Formula	Symmetry	Functional	Cell volume per atom [A^3/atom]	experiment
Re2FeCoB2	Pmc21	DFT-r2SCAN	10.0	-
K2CoCl4	No. 11	DFT-r2SCAN	28.6	K2CoCl4 (P21/c): volume 28.35 Å³/atom (diffraction)
HgCdF4	No. 141	DFT-HSE06	13.8	-
Mn3Fe2O8	No. 12	PBE+U	12.1	-
Mn2FeCo2	No. 139	DFT-r2SCAN	12.1	-
Fe2O3	No. 119	DFT-PBE	13.9	Fe2O3 (R-3c): volume 10.06 Å³/atom (diffraction)
Na2Zn(C2O4)2	No. 2	DFT-HSE06	13.5	-
LiGdS2	No. 166	DFT-r2SCAN	20.9	-